{"compound": "Zn4ZrP2As2", "space_group": "P4/mmm", "method": "PBEsol", "electronic DOS in a window of about ±0.2 eV centered on the Fermi energy [states/eV per atom]": 0.180}
{"compound": "GaAl2Sb3", "space_group": "P3m1", "system": "pressurized to 2 GPa", "method": "HSE06@PBE", "theoretical lowest direct bandgap [eV]": 1.302}
{"compound": "fcc elemental tin", "method": "LDA (VWN)", "electronic DOS in a window of about ±0.2 eV centered on the Fermi energy [states/eV per atom]": 0.530, "mean carrier speed at the Fermi energy [10⁵ m/s]": 14.92}
{"compound": "ReSeTe", "system": "sheet", "method": "r2SCAN", "electronic DOS in a window of about ±0.2 eV centered on the Fermi energy [states/eV per atom]": 0.665}
{"compound": "SrTiO3 (strontium titanium oxide)", "space_group": "Imma", "system": "(001)-plane biaxial strain: -2.4%", "method": "PBEsol", "theoretical electronic band gap [eV]": 1.94, "lab value": "unstrained SrTiO3 (perovskite): band gap 3.2 eV (indirect, approximate)"}
{"compound": "rutile NiF2", "space_group": "P42/mnm", "system": "+0.8% uniaxial strain along [110]", "method": "PBEsol", "volume per atom [Å³ per atom]": 11.0, "lab value": "unstrained NiF2 (P42/mnm): volume 11.11 Å³/atom (diffraction)"}
{"compound": "TaNb4P5", "space_group": "P-6m2", "system": "(0001)-plane biaxial strain: +2%", "method": "PBEsol", "theoretical electronic band gap [eV]": 0.00}
{"compound": "InGa3Al2P2As4", "space_group": "P1", "system": "+2% [100] uniaxial strain", "method": "HSE06@PBE", "theoretical electronic band gap [eV]": 1.72}
{"compound": "In2AlSbAs2", "space_group": "I-4m2", "system": "(001)-plane biaxial strain: -2%", "method": "PBE0", "theoretical electronic band gap [eV]": 1.03}
{"compound": "MgNiCr4O8", "space_group": "F-43m", "method": "PBEsol", "remark": "doubtful", "lattice parameter a [Å]": 8.274, "mass per unit volume [g/cm^3]": 4.913, "average nearest-neighbor distance [Å]": 1.967}
{"compound": "SnIn2Se4", "system": "sheet", "method": "HSE06", "remark": "doubtful: this k-mesh is coarse for a metal", "work function Φ [eV]": 5.17}
{"compound": "HfZrO4 (hafnium zirconate)", "space_group": "Cmmm", "system": "+4.5% [100]/[010] shear strain", "method": "PBE", "lowest zone-centre optic mode frequency (negative when imaginary) [1/cm]": 106.5, "one-third of the trace of the high-frequency dielectric tensor": 4.872, "long-wavelength index of refraction (isotropic average)": 2.207}
{"compound": "Cu2CdSn", "space_group": "P-6m2", "method": "PBE", "lattice parameter a [Å]": 4.202, "length of lattice vector c [Å]": 5.003, "mass per unit volume [g/cm^3]": 7.775, "average nearest-neighbor distance [Å]": 2.612, "minimum first-shell distance around Sn [Å]": 2.728, "longest Sn–X distance (X = first-shell neighbor) [Å]": 2.728}
{"compound": "Na2BiAsSnS6", "space_group": "P3", "method": "LDA", "mass per unit volume [g/cm^3]": 4.313, "average nearest-neighbor distance [Å]": 2.548, "lattice parameter a [Å]": 6.527, "length of lattice vector c [Å]": 6.689, "mean first-shell distance ⟨R⟩ for the Na site [Å]": 3.117}
{"compound": "alpha-quartz germanium oxide", "space_group": "P3221", "system": "+1.5% [1-100] uniaxial strain", "method": "PBEsol", "energy relative to the unstrained structure [meV/atom]": 0.303, "σ_uniaxial (tensile > 0) [GPa]": 0.656}
{"compound": "Mn3Al", "space_group": "Fm-3m", "method": "LDA", "remark": "not the ground state; doubtful", "volume per atom [Å³ per atom]": 10.8}
{"compound": "Li2ZrN2", "space_group": "P-3m1", "method": "PBE", "remark": "without LO-TO splitting", "highest optical phonon frequency at Γ [1/cm]": 617}
{"compound": "ScAlN2", "space_group": "P4/mmm", "system": "+3% [100]/[001] shear strain", "method": "HSE06", "theoretical lowest direct bandgap [eV]": 1.744}
{"compound": "BaCaTi2O6", "space_group": "Fm-3m", "method": "PBEsol", "electron effective mass m* [mₑ]": 0.55}
{"compound": "WMoS4", "system": "sheet", "method": "r2SCAN", "CBM depth below vacuum [eV]": 4.25}
{"compound": "Ag2Cu2Al", "space_group": "R3m", "method": "BLYP", "volume per atom [Å³ per atom]": 16.1}
{"compound": "Au3InPd4", "space_group": "P-3m1", "method": "PET-MAD-S 1.6 (machine-learned potential)", "lowest zone-centre optic mode frequency (negative when imaginary) [1/cm]": 31.44}
{"compound": "β-lithium metagallate", "method": "PBEsol", "remark": "without LO-TO splitting", "highest optical phonon frequency at Γ [1/cm]": 689}
{"compound": "HgZn3S4", "space_group": "P3m1", "system": "(0001)-plane biaxial strain: -1.5%", "method": "mBJ", "electron effective mass m* [mₑ]": 0.28}